Simulation summary

2H-WS2 in P63/mmc, -4.5% uniaxial strain along [1-100], other dimensions held | HSE06+D3(BJ) | calculated minimum direct band gap 2.610 eV; vs experiment: WS2 (P63/mmc): smallest direct gap 1.97 eV (roughly, as the A exciton's energy, at an unstated temperature, by spectroscopic ellipsometry, on exfoliated multilayer flakes)